Computed values

When CsTaW3Te2S6 [P63/mmc] is calculated with r²SCAN+rVV10, the calculated band gap is 1.27 eV.

We ran r²SCAN, initial state alone on strontium hafnate [Pnma, orthorhombic] (element: O) and found that its average O 1s binding energy in the initial-state approximation is 525.92 eV and its span of 1s core-level energies over all oxygen sites without final-state effects is 0.02 eV.

We ran r²SCAN+rVV10 on Sr8Zn4Ta3SbO20F4 [P1, triclinic] and found that its mean atomic volume is 12.9 Å³/atom.

We ran DFT (r2SCAN) on Ba3SnO5 (210) [P4/mmm, tetragonal] and found that its surface energy σ is 0.89 J/m2.

When Y3ZrTiPt3 [P-31m, trigonal] is calculated with DFT (r2SCAN), the G-modulus is 23 GPa and the tensile modulus is 65 GPa.

We ran hybrid DFT (HSE06) on KCuZnTiSe3S [Ama2, orthorhombic] and found that its calculated band gap is 2.46 eV.

We ran DFT (r2SCAN) on bismuth tantalate [C2/c, monoclinic] and found that its B0 is 144 GPa.

When LiHfPd [P4/nmm, tetragonal] is calculated with DFT (r2SCAN), the net magnetization is 0.00 μB/atom.

We ran DFT (r2SCAN) on Sr9Mg4Sb9 [Pbam, orthorhombic] and found that its mean formation energy of a set of vacancies is 1.49 eV.

When NaGdGe38Se32S8 [P1] is calculated with DFT (r2SCAN) (remark: the magnetic order is undecided), the site magnetic moment (max.) is 6.97 μ_B, the saturation magnetisation μ_0M_s is 0.04 T and the energy by which FM order is favored over the best competing order is 0.0 meV per magnetic atom.

We ran DFT (r2SCAN) on aluminum arsenide [P42/mnm, tetragonal] and found that its mean atomic volume is 24.0 Å³/atom. In experiments on AlAs (F-43m), the volume is 22.67 Å³/atom (diffraction).

We ran DFT (r2SCAN) on PdIn3 [Pnma, orthorhombic] and found that its G-modulus is 28 GPa and its tensile modulus is 76 GPa.

We ran revTPSS on Ni17B8 [Fm-3m] and found that its enthalpy of formation is -0.16 eV atom⁻¹.

When erbium monosilicate [C2/c, monoclinic] is calculated with DFT (r2SCAN), the calculated density is 7.54 g cm⁻³ and the energy relative to competing phases is 51 meV per atom. Experiment gives it a density of 6.8 g/cm³.

When Bi2SeS2 [R-3m, rhombohedral] is calculated with HSE06+D3, the enthalpy of formation is -0.38 eV atom⁻¹.

When LaTiSbO6 [P2/c, monoclinic] is calculated with DFT (r2SCAN), the enthalpy of formation is -2.86 eV atom⁻¹.

When GaAl2Si2As3 [Pmn21, orthorhombic] is calculated with DFT (r2SCAN), the enthalpy of formation is -0.38 eV atom⁻¹.

We ran DFT (r2SCAN) on ordered Mg0.5Zn0.5Al2O4 [R-3m, rhombohedral] and found that its hole self-trapping energy is 0.36 eV and its self-trapped hole level depth is 0.83 eV.

We ran DFT (r2SCAN) on La3AcSi4O13 [P-1, triclinic] and found that its calculated density is 5.44 g cm⁻³, its energy relative to competing phases is 58 meV per atom and its crystal binding energy relative to isolated atoms is 6.75 eV atom⁻¹.

We ran DFT (r2SCAN) on GdSiO3 [P21/c, monoclinic] and found that its enthalpy of formation is -3.14 eV atom⁻¹.

We ran r²SCANh on Ba6SrPtSn8O24 [Amm2, orthorhombic] and found that its mean atomic volume is 14.0 Å³/atom.

We ran the study of adsorption in the RPA (on RPBE's orbitals and structures) on YPdAu (110) [I4mm, tetragonal] (sites: 2) and found that its RPA energy of atop CO relative to its most stable non-atop site is 0.04 eV.

We ran DFT (r2SCAN) on MgBeSi2P4 (103) [I-4, tetragonal] (remark: may be polar) and found that its surface energy σ is 1.05 J/m2.

We ran DFT (r2SCAN) on NiInAlBr6 [P21/m, monoclinic] and found that its mean atomic volume is 35.0 Å³/atom.